With r²SCAN, we obtain for Zr₃GeO₈ (I4̄2m, #121) a lattice parameter a of 5.015 Å, a unit-cell parameter c of 10.49 Å, a volumetric mass density of 5.968 g cm⁻³ and an average nearest-neighbor distance of 1.944 Å. As measured, it has a = 5.005, c = 10.55 Å (neutron diffraction). With r²SCAN, we obtain for SnGe3 (P-4m2) (+0.5% biaxial strain in the (001) plane) a lattice parameter a of 4.190 Å, a unit-cell parameter c of 5.904 Å, a volumetric mass density of 5.392 g cm⁻³, an average nearest-neighbor distance of 2.535 Å, a shortest bond length from Sn to its first coordination sphere of 2.623 Å and a longest Sn bond length in the first coordination shell of 2.623 Å. With r²SCAN, we obtain for blue gold (AuIn₂) a lattice parameter a of 6.575 Å, a volumetric mass density of 9.967 g cm⁻³, an average nearest-neighbor distance of 2.847 Å, a shortest bond length from Au to its first coordination sphere of 2.847 Å and a longest Au bond length in the first coordination shell of 2.847 Å. In the lab, AuIn2 (Fm-3m) shows a = 6.519 Å (CaF2 type) and a density of 10.3 g/cm³. Calculations on the strontium zinc phosphide SrZn₂P₂ (P3̄m1, #164) (at 12 GPa) with GGA-PBEsol yield a lattice parameter a of 3.890 Å, a unit-cell parameter c of 6.689 Å, a volumetric mass density of 5.311 g cm⁻³, an average nearest-neighbor distance of 2.451 Å, a shortest bond length from Zn to its first coordination sphere of 2.345 Å and a longest Zn bond length in the first coordination shell of 2.419 Å. Measurements on SrZn2P2 (P-3m1) at ambient pressure find a = 4.1 Å (powder, Guinier X-ray diffraction). With r²SCAN, we obtain for rutile-type ZrO2 (P42/mnm) (+3% biaxial strain in the (001) plane) a lattice parameter a of 5.016 Å, a unit-cell parameter c of 3.204 Å, a volumetric mass density of 5.077 g cm⁻³, an average nearest-neighbor distance of 2.112 Å, a shortest bond length from O to its first coordination sphere of 2.112 Å and a longest O bond length in the first coordination shell of 2.170 Å. In the lab, unstrained ZrO2 (monoclinic, P21/c) shows a density of 5.65 g/cm³. With r²SCAN, we obtain for lutetium dititanate (C2/m, #12) a lattice parameter a of 6.603 Å, a lattice parameter b of 9.220 Å, a unit-cell parameter c of 5.218 Å, a volumetric mass density of 5.937 g cm⁻³, an average nearest-neighbor distance of 1.893 Å and an angle between the a and c axes of the conventional cell of 100.9 degrees. Experimentally, Lu2Ti2O7 (Fd-3m) has a density of 7290 kg/m³. With HSE, we obtain for the cesium mercury telluride Cs₂HgTe₂ (I4/mmm, #139) a lattice parameter a of 5.569 Å, a unit-cell parameter c of 18.81 Å, a volumetric mass density of 4.109 g cm⁻³ and an average nearest-neighbor distance of 3.117 Å. Calculations on Ag2CdSiS3Te (Cm) with HSE yield a lattice parameter a of 8.254 Å, a lattice parameter b of 7.975 Å, a unit-cell parameter c of 7.174 Å, a volumetric mass density of 4.910 g cm⁻³, an average nearest-neighbor distance of 2.346 Å and an angle between the a and c axes of the conventional cell of 123.8 degrees. With r²SCAN, we obtain for Pb2SnSTe2 (Imm2) a lattice parameter a of 4.433 Å, a lattice parameter b of 6.316 Å, a unit-cell parameter c of 13.52 Å, a volumetric mass density of 7.198 g cm⁻³, an average nearest-neighbor distance of 3.030 Å and an average distance d_avg from Te to the 6 nearest atoms of 3.229 Å. Calculations on alpha-chromium metal with r²SCAN yield a lattice parameter a of 2.819 Å, a volumetric mass density of 7.708 g cm⁻³, an average nearest-neighbor distance of 2.441 Å and an average distance d_avg from Cr to the 8 nearest atoms of 2.441 Å. Experiment gives it a = 2.884 Å (bcc, X-ray diffraction) and a density of 7.2 g/cm³ (bcc). With r²SCAN, we obtain for wurtzite-derived Zn₂PN₃ a lattice parameter a of 9.329 Å, a lattice parameter b of 5.448 Å, a unit-cell parameter c of 4.931 Å, a volumetric mass density of 5.400 g cm⁻³, an average nearest-neighbor distance of 1.756 Å and a shortest bond length from P to its first coordination sphere of 1.613 Å. As measured, it has a = 9.378, b = 5.477, c = 4.924 Å (powder X-ray diffraction, on the paper's own axes). With r²SCAN, we obtain for Na₂LaScSeS₃ (Pm, #6) (+1% biaxial strain in the (010) plane) a lattice parameter a of 7.092 Å, a lattice parameter b of 4.016 Å, a unit-cell parameter c of 7.162 Å, a volumetric mass density of 3.507 g cm⁻³, an average nearest-neighbor distance of 2.764 Å and a shortest bond length from Se to its first coordination sphere of 2.780 Å. Calculations on the potassium silver oxide KAgO₂ (C2/c, #15) (+1% biaxial strain in the (001) plane) with r²SCAN yield a lattice parameter a of 6.820 Å, a lattice parameter b of 8.598 Å, a unit-cell parameter c of 5.792 Å, a volumetric mass density of 3.717 g cm⁻³, an average nearest-neighbor distance of 2.174 Å and a shortest bond length from K to its first coordination sphere of 2.691 Å. Calculations on La₃Y₂LuSb₃Bi₃ (Cm, #8) with r²SCAN yield a lattice parameter a of 7.868 Å, a lattice parameter b of 13.63 Å, a unit-cell parameter c of 7.848 Å, a volumetric mass density of 7.378 g cm⁻³, an average nearest-neighbor distance of 3.155 Å and an angle between the a and c axes of the conventional cell of 109.5 degrees. With r²SCAN, we obtain for the cadmium magnesium zinc sulfide Cd₂MgZn₃S₆ (P1, #1) a lattice parameter a of 6.844 Å, a lattice parameter b of 6.850 Å, a unit-cell parameter c of 6.856 Å, a volumetric mass density of 4.035 g cm⁻³ and an average nearest-neighbor distance of 2.376 Å. With r²SCAN, we obtain for BeHg3Te4 (P-43m) a lattice parameter a of 6.335 Å, a volumetric mass density of 7.321 g cm⁻³, an average nearest-neighbor distance of 2.620 Å and an avg. NN distance (Te) of 2.490 Å. Calculations on HfO2 (P42/nmc) (+3% uniaxial strain along [001]) with HSE yield a lattice parameter a of 3.547 Å, a unit-cell parameter c of 5.306 Å, a volumetric mass density of 10.47 g cm⁻³, an average nearest-neighbor distance of 2.040 Å, a shortest bond length from O to its first coordination sphere of 2.040 Å and a longest O bond length in the first coordination shell of 2.040 Å. When unstrained HfO2 (tetragonal, P42/nmc) is measured, the density is 10.01 g/cm³ (theoretical density). With r²SCAN, we obtain for face-centered cubic platinum (+1.5% biaxial strain in the (111) plane) a lattice parameter a of 3.955 Å, a volumetric mass density of 20.95 g cm⁻³, an average nearest-neighbor distance of 2.766 Å, a shortest bond length from Pt to its first coordination sphere of 2.766 Å, a longest Pt bond length in the first coordination shell of 2.828 Å and an ε⊥ (normal to the (111) plane) of -1.859 %. As measured, unstrained Pt (Fm-3m) has a density of 21.45 g/cm³ (pure). As measured, unstrained Pt (cubic, Fm-3m) has a = 3.923 Å (300 K). With r²SCAN, we obtain for SnSi3O8 (P2/m) a lattice parameter a of 4.302 Å, a lattice parameter b of 2.809 Å, a unit-cell parameter c of 8.747 Å, a volumetric mass density of 5.200 g cm⁻³, an average nearest-neighbor distance of 1.806 Å and an angle between the a and c axes of the conventional cell of 90.32 degrees. Calculations on Ca2LaAlO (P4/mmm) with r²SCAN yield a lattice parameter a of 4.823 Å, a unit-cell parameter c of 5.074 Å, a volumetric mass density of 3.687 g cm⁻³, an average nearest-neighbor distance of 2.636 Å and an average distance d_avg from Al to the 12 nearest atoms of 3.470 Å. With r²SCAN, we obtain for Cd2ZnS3 (P63mc) a lattice parameter a of 4.028 Å, a unit-cell parameter c of 19.98 Å, a volumetric mass density of 4.572 g cm⁻³ and an average nearest-neighbor distance of 2.438 Å. Calculations on intermetallic Zr₂TaRh (Cmmm, #65) with r²SCAN yield a lattice parameter a of 4.660 Å, a lattice parameter b of 4.661 Å, a unit-cell parameter c of 6.972 Å, a volumetric mass density of 10.23 g cm⁻³, an average nearest-neighbor distance of 2.879 Å and an average distance d_avg from Rh to the 8 nearest atoms of 2.848 Å. With r²SCAN+D3(BJ), we obtain for Pt₅S₃Se₅Te₂ (P3m1, #156) a lattice parameter a of 3.731 Å, a unit-cell parameter c of 26.28 Å, a volumetric mass density of 9.025 g cm⁻³, an average nearest-neighbor distance of 2.504 Å, a shortest bond length from S to its first coordination sphere of 2.444 Å and a longest S bond length in the first coordination shell of 2.445 Å. Calculations on Al2PSb (R3m) (at 4 GPa) with r²SCAN yield a lattice parameter a of 4.039 Å, a unit-cell parameter c of 19.95 Å, a volumetric mass density of 3.654 g cm⁻³, an average nearest-neighbor distance of 2.412 Å, a shortest bond length from Sb to its first coordination sphere of 2.554 Å and a longest Sb bond length in the first coordination shell of 2.615 Å.